{"formula": "InMn4NiSe8", "sg": "F-43m", "xc": "PBEsol+DMFT", "computed bandgap [eV]": 0.00}
{"formula": "CsGaCl3", "sg": "Pm-3m", "xc": "MS2", "density of states within about 0.2 eV of the Fermi energy [states/eV per atom]": 0.171}
{"formula": "PbMn2F6", "sg": "P-31m", "case": "FM state", "xc": "LDA+U", "volume per atom [Å3/atom]": 14.6}
{"formula": "2H delafossite CuGaO2", "xc": "DFT-PBEsol", "volume per atom [Å3/atom]": 10.9, "experiment": "CuGaO2 (R-3m): volume = 11.32 Å³/atom (diffraction)"}
{"formula": "BaYTi2O6", "sg": "P4/mmm", "xc": "DFT (LDA)", "remark": "doubtful: it includes the strain energy of another functional's geometry", "E_f [eV per atom]": -3.52}
{"formula": "BeHgZn3Se5", "sg": "C222", "case": "C2 ordered phase, 40% dissimilar pairs", "xc": "DFT-HSE06", "E_f [eV per atom]": -0.73}
{"formula": "Cd2SeTe", "sg": "P3m1", "case": "+1% biaxial strain in the (11-20) plane", "xc": "DFT-HSE06", "computed lowest direct bandgap [eV]": 0.945, "strain energy per atom [meV/atom]": 1.106, "average in-plane normal stress (+ tensile, − compressive) [GPa]": 0.671}
{"formula": "BaRh3Cu2", "sg": "P6/mmm", "xc": "HSEsol", "compression modulus [GPa]": 137}
{"formula": "HfZr2S6", "sg": "C2/m", "xc": "r2SCAN+D3(BJ)", "remark": "doubtful", "CBM effective mass [m_e]": 0.66}
{"formula": "Os3O6Br5Cl", "sg": "Fmm2", "case": "-1% [100] uniaxial strain", "xc": "DFT (LDA)", "density of states within about 0.4 eV of the Fermi energy [states/eV per atom]": 0.678}
{"formula": "tetragonal CHN", "sg": "I4mm", "case": "at 2 GPa", "xc": "r2SCAN+D4", "CBM effective mass [m_e]": 1.35}
{"formula": "In2PAs", "sg": "Pm", "case": "+1.5% isotropic strain within the (100) plane", "xc": "DFT-HSE06", "computed lowest direct bandgap [eV]": 0.696}
{"formula": "Sc2In2SeS5", "sg": "Cm", "xc": "optPBE-vdW", "remark": "doubtful: it includes the strain energy of another functional's geometry", "E_f [eV per atom]": -1.31}
{"formula": "TiNi5", "sg": "F-43m", "xc": "AM05", "density of states within about 0.2 eV of the Fermi energy [states/eV per atom]": 1.190}
{"formula": "Pd10SeS7", "sg": "P1", "case": "+2% uniaxial strain along [010]", "xc": "DFT-r2SCAN", "a [angstrom]": 4.402, "b lattice parameter [angstrom]": 6.623, "cell parameter along the c axis [angstrom]": 10.84, "crystallographic density Dx [g/cm^3]": 7.365, "mean nearest-neighbour distance [angstrom]": 2.351, "minimum first-shell distance around Pd [angstrom]": 2.319}
{"formula": "SrTaH7", "sg": "P21/m", "case": "at a pressure of 6 GPa", "xc": "PET-OMat-S (machine-learned potential)", "volume per atom [Å3/atom]": 8.9}
{"formula": "HgZn5STe3Se2", "sg": "Pm", "xc": "DFT-HSE06", "computed bandgap [eV]": 1.24}
{"formula": "BaCaTi2O6", "sg": "Amm2", "case": "+3% (010) biaxial strain, out-of-plane dimension fixed", "xc": "MACE-MPA-0 (machine-learned potential)", "strain energy per atom [meV/atom]": 18.91, "average in-plane normal stress (+ tensile, − compressive) [GPa]": 7.189}
{"formula": "La4O3", "sg": "I4/mmm", "case": "-0.5% biaxial strain in the (001) plane", "xc": "DFT-PBEsol", "volume per atom [Å3/atom]": 19.0}
{"formula": "MnBGe", "sg": "P21/m", "xc": "HISS", "remark": "doubtful", "computed lowest direct bandgap [eV]": 1.029}
{"formula": "SrPt4Bi6", "sg": "C2/c", "xc": "MACE-MPA-0 (machine-learned potential)", "E_f [eV per atom]": -0.38}
{"formula": "CsBrF6", "sg": "R-3m", "xc": "PBEsol+D3(BJ)", "E_f [eV per atom]": -1.63}
{"formula": "Y2AsTe", "sg": "R-3m", "xc": "DFT-HSE06", "remark": "doubtful", "density of states within about 0.2 eV of the Fermi energy [states/eV per atom]": 0.338, "mean Fermi velocity ⟨vF⟩ [10⁵ m/s]": 6.676}
{"formula": "Sc2MnCo3", "sg": "P-3m1", "xc": "rVV10+SOC", "density of states within about 0.2 eV of the Fermi energy [states/eV per atom]": 0.453, "maximum spin magnetic moment on a single atom [μ_B]": 2.997, "maximum absolute m_orb over all atomic sites [μ_B]": 0.038}
{"formula": "Pt2PN3", "sg": "P21", "xc": "PET-MAD-S 1.6 (machine-learned potential)", "E_f [eV per atom]": 0.13}
{"formula": "Ti2S3", "sg": "R-3", "case": "-1.5% [11-20] uniaxial strain", "xc": "DFT-HSE06", "density of states within about 0.2 eV of the Fermi energy [states/eV per atom]": 0.328, "strain energy per atom [meV/atom]": 1.863, "longitudinal stress in uniaxial tension (+) or compression (−) [GPa]": -2.346}
{"formula": "Ag6Cu", "sg": "R-3", "xc": "DFT-HSE06", "compression modulus [GPa]": 91}
{"formula": "SnZrBr6", "sg": "C2/m", "xc": "vdW-DF", "remark": "without LO-TO splitting", "highest-frequency Γ mode without LO–TO splitting [cm^-1]": 203}
{"formula": "zircon-type LuVO4", "sg": "I41/amd", "case": "-3% isotropic strain within the (001) plane", "xc": "PET-MAD-S 1.6 (machine-learned potential)", "volume per atom [Å3/atom]": 12.2, "experiment": "unstrained LuVO4 (I41/amd): volume = 12.80 Å³/atom (298 K, diffraction)"}
{"formula": "Ni7AuAl4", "sg": "Pm", "xc": "MACE-MPA-0 (machine-learned potential)", "remark": "without LO-TO splitting", "highest-frequency Γ mode without LO–TO splitting [cm^-1]": 338}
{"formula": "HfZrMo4O16", "sg": "C2", "xc": "DFT-r2SCAN", "median ħω of optical transitions [eV]": 7.013}
{"formula": "Mg3CdZn3O7", "sg": "R3m", "case": "-1.2% isotropic strain within the (0001) plane", "xc": "DFT-r2SCAN", "a [angstrom]": 3.221, "cell parameter along the c axis [angstrom]": 57.19, "crystallographic density Dx [g/cm^3]": 4.784, "mean nearest-neighbour distance [angstrom]": 1.973, "minimum first-shell distance around O [angstrom]": 1.941, "longest O bond length in the first coordination shell [angstrom]": 2.204}